DFT results

DFT-PBEsol run on RbYS2 [R-3m], on the lattice of KYS2 finished: mean distance to the nearest neighbour = 2.833 Å, mean distance from the Rb site to its 6 nearest neighbours = 3.181 Å
WC run on fcc elemental silver, at 6 gigapascals (remark: doubtful) finished: density of states within about 0.2 eV of the Fermi level = 0.256 states/eV per atom
DFT-r2SCAN run on ScLiGe [P63mc] finished: density = 4.035 g/cm³, mean distance to the nearest neighbour = 2.605 Å, lattice constant a = 4.253 Å, lattice constant c = 6.542 Å, mean distance from the Li site to its 7 nearest neighbours = 2.724 Å
EAM (force field) run on fcc titanium finished: volume = 18 Å³ per atom [lab value: Ti (P63/mmc): volume = 17.64 Å³/atom (diffraction)]
DFT-PBEsol run on HfNbN [P3m1] finished: energy of formation = -1.2 eV per atom
GW (G0W0@PBE) run on rock-salt NaCl, under uniaxial strain of -1.6% in the [110] direction finished: calculated smallest direct gap = 8.046 eV [lab value: unstrained NaCl (Fm-3m): band gap = 8.6 eV (298 K)]
DFT (LDA) run on ZrTa₂C₃ [I4/mmm] finished: density of states within about 0.2 eV of the Fermi level = 0.295 states/eV per atom
DFT-PBEsol run on LiTi₂ [I4/mmm] finished: density of states within about 0.2 eV of the Fermi level = 0.780 states/eV per atom, mean Fermi velocity = 2.992 10⁵ m/s, Drude plasma energy (mean over directions) = 3.599 eV, Drude plasma energy (in the basal plane) = 3.526 eV, Drude plasma energy (along c) = 3.739 eV, resistivity times mean free path, ρλ (mean over directions) = 14.33 10⁻¹⁶ Ω m²
MACE-MPA-0 (machine-learned potential) run on GaBPSb [P3m1], under uniaxial strain of -3% in the [0001] direction finished: energy relative to the unstrained cell = 7.837 meV/atom, uniaxial stress, positive in tension = -4.174 GPa
SevenNet-0 (machine-learned potential) run on vanadium arsenide (VAs) [P6₃/mmc] finished: volume = 15 Å³ per atom
DFT-r2SCAN run on CsCl-type AgMg, lattice parameters set to MgHg values finished: density of states within about 0.2 eV of the Fermi level = 0.285 states/eV per atom, mean Fermi velocity = 13.05 10⁵ m/s
PET-OMAD-S (machine-learned potential) run on Cd₂SSe [P3m1] (remark: without LO-TO splitting) finished: top optical phonon = 260 cm⁻¹
DFT-PBEsol run on lonsdaleite silicon, under uniaxial strain of +0.5% in the [11-20] direction finished: shear modulus (Hill average) = 60.58 GPa, Young's modulus (Hill average) = 149.2 GPa, energy relative to the unstrained cell = 0.256 meV/atom, uniaxial stress, positive in tension = 0.823 GPa, Poisson's ratio (Hill average) = 0.232 [lab value: Si (Fd-3m): Poisson's ratio = 0.223 (isotropic aggregate from single-crystal data); unstrained Si (Fd-3m): shear modulus = 66.7 GPa (298 K, Voigt-Reuss-Hill average), Young's modulus = 170 GPa (single crystal, bulk value)]
DFT-PBE run on B1 rubidium bromide finished: calculated band gap = 4.4 eV [lab value: band gap = 7.4 eV (rocksalt)]
PET-OMAD-S (machine-learned potential) run on β-magnesium silicide, under uniaxial strain of +3% in the [111] direction finished: volume = 21 Å³ per atom [lab value: unstrained Mg2Si (Fm-3m): volume = 21.34 Å³/atom (diffraction)]
DFT (LDA) run on BaLiAs [P6₃/mmc] finished: bulk modulus = 42 GPa
DFT-PBEsol run on wurtzite zinc(II) oxide, at 2 gigapascals finished: change in volume = -1.309 %
DFT-PBEsol run on Ti2RuAl [Fm-3m] (remark: doubtful) finished: resistivity at 300 K = 104 μΩ cm
WC run on CuRu₂Ti [P4/mmm] finished: density of states within about 0.2 eV of the Fermi level = 1.095 states/eV per atom, mean Fermi velocity = 2.848 10⁵ m/s
DFT-PBEsol run on rhombohedral double perovskite TaBiBa₂O₆ finished: lowest optical phonon at the zone centre (negative if imaginary) = 20.46 cm⁻¹
PET-OMAD-S (machine-learned potential) run on NbCu2Al [Fm-3m] finished: volume = 14 Å³ per atom
SevenNet-l3i5 (machine-learned potential) run on PdSe [P63/mmc] finished: volume = 19 Å³ per atom [lab value: PdSe (P42/mbc): volume = 19.50 Å³/atom (153 K, diffraction)]
EAM (force field) run on β1-AlCu₃ [Fm-3m], (001) in-plane biaxial strain of +2.4% (remark: without LO-TO splitting) finished: top optical phonon = 353 cm⁻¹
PET-OMAD-S (machine-learned potential) run on elpasolite ScNaCs₂F₆ [Fm-3m] (remark: without LO-TO splitting) finished: top optical phonon = 477 cm⁻¹